compound; space group; system; functional; remark; result; lab value
MnB2GeO6; R-3; spins alternating (0001) planes; HSE06; -; V/N 9.2 A^3/atom; -
TaNb4C4; I4/m, #87; -; PBEsol; -; electronic DOS in a window of about ±0.2 eV centered on the Fermi energy 0.346 states/eV per atom; -
Ni5Hf4Y; P4/mmm, #123; -; PET-OMat-S (machine-learned potential); -; V/N 16.7 A^3/atom; -
orthorhombic antiperovskite Ca3SiO; Pnma, #62; -2.25% uniaxial strain along [100]; vdW-DF2; -; V/N 21.5 A^3/atom; unstrained Ca3SiO (Pnma): volume = 20.98 Å³/atom (diffraction)
Fe2Ni5Mn; I4/mmm, #139; -2% biaxial strain in the (001) plane; MEAM (force field); -; "strain energy 9.253 meV per atom; mean in-plane stress σ_∥ (positive = tensile) -6.674 GPa"; -
C4H3Cl2NS; P21/c, #14; at 1.5 GPa; HSE06+D3(BJ); -; V/N 13.0 A^3/atom; C4H3Cl2NS (P21/c) at ambient pressure: volume = 15.05 Å³/atom (293 K, diffraction)
Zn2AgCu3Si2Te8; C2, #5; -; PET-OMAD-S (machine-learned potential); -; formation energy per atom -0.11 eV atom⁻¹; -
L10 AuFe; -; -; r2SCAN+rVV10; -; formation energy per atom 0.11 eV atom⁻¹; -
FeRu3; I4/mmm; -; PBEsol+SOC; -; "electronic DOS in a window of about ±0.4 eV centered on the Fermi energy 1.186 states/eV per atom; highest spin moment of any atom 1.756 μB; magnitude of the largest atomic orbital magnetic moment 0.057 μB"; -
As4S3; R-3m, #166; -; r2SCAN+D3(BJ); -; V/N 21.4 A^3/atom; As4S3 (Pnma): volume = 26.28 Å³/atom (diffraction)
Nb5W4Mo; P4/mmm; -; N12; -; formation energy per atom -0.05 eV atom⁻¹; -
TiV4Mo; F-43m; -; r2SCAN; -; "isotropic aggregate V_P 5.880 km/s; transverse acoustic velocity v_T in polycrystalline form 2.094 km/s; θ_D^el 291.5 K"; -
SbN9; R-3, #148; -; GW (G₀W₀@HSE06); -; "strong-absorption onset (α = 10 μm⁻¹) 5.991 eV; reflectance (589 nm) 11.01 %; index of refraction at 589 nm 1.993; k (589 nm) 0.000; index of refraction at 193 nm 3.410; k (193 nm) 0.529"; -
ZrVS2Se2; P-3m1, #164; at 2 GPa; rev-vdW-DF2; -; "unit cell dimension a 3.489 Å; c-axis lattice parameter 11.43 Å; calculated density 5.019 g/cc; mean nearest-neighbor separation 2.522 Å; minimum first-shell distance around Zr 2.534 Å; d_max from Zr to its first coordination shell 2.534 Å"; -
Ge2Cd2SeTe3; P3m1, #156; -; PET-OMAD-S (machine-learned potential); doubtful: it includes the strain energy of another functional's geometry; formation energy per atom -0.03 eV atom⁻¹; -
InAl3Ga4As6Sb2; Cm, #8; +1.2% uniaxial strain along [100]; HSE06; -; effective mass of electrons 0.09 m₀; -
Ni2IrTa; P4/mmm, #123; -; BLYP; -; formation energy per atom -0.48 eV atom⁻¹; -
HfW2S5Te; Cm, #8; -; rev-vdW-DF2; -; V/N 20.7 A^3/atom; -
CoCa2O3Br; P4/nmm, #129; -; r2SCAN+D3(BJ); -; "calculated density 4.375 g/cc; mean nearest-neighbor separation 2.137 Å; unit cell dimension a 3.717 Å; c-axis lattice parameter 14.67 Å; average distance from the Co site to its 5 nearest neighbors 1.865 Å"; -
VGe2; P6222; -; MACE-MPA-0 (machine-learned potential); -; V/N 14.6 A^3/atom; -
PbZrSn2O7; P21/m; -; HSE06; -; formation energy per atom -2.08 eV atom⁻¹; -
HgPb3Se4; P4/mmm, #123; -; r2SCAN; -; electronic DOS in a window of about ±0.2 eV centered on the Fermi energy 0.108 states/eV per atom; -
Ga3Sb2; R-3m, #166; -; HSE06; -; V/N 22.9 A^3/atom; -
Zn4Sc3Si4; Immm, #71; -1.2% uniaxial strain along [010]; PBEsol; -; V/N 15.8 A^3/atom; -
Al5Pd4Co; P4/mmm, #123; -; PBEsol; -; net magnetization 0.06 μ_B/atom; -
MnFe4Ni15; P4/mmm; -; PBEsol; -; net magnetization 1.19 μ_B/atom; -
In7Te; Fm-3m, #225; -1.5% uniaxial strain along [110]; LDA; -; calculated energy gap 0.00 eV; -
AgCu3O4; Cmmm, #65; -; HSE06; doubtful: it includes the strain energy of another functional's geometry; energy per atom referenced to the Fmmm atomic arrangement 44.26 meV per atom; -
YFe2Sn2; I4/mmm; -; SCAN; -; "electronic DOS in a window of about ±0.2 eV centered on the Fermi energy 0.413 states/eV per atom; spin polarisation near the Fermi level -46.10 %; highest spin moment of any atom 2.903 μB"; -
Sc2GeSe; Cmcm, #63; -; PBEsol; -; formation energy per atom -1.32 eV atom⁻¹; -
CBrN; Pmmn, #59; -1.6% biaxial strain in the (010) plane; DD-r2SCANH; -; calculated energy gap 8.59 eV; -
Sn2NbTe6; C2/m, #12; -; rVV10; -; electronic DOS in a window of about ±0.2 eV centered on the Fermi energy 0.718 states/eV per atom; -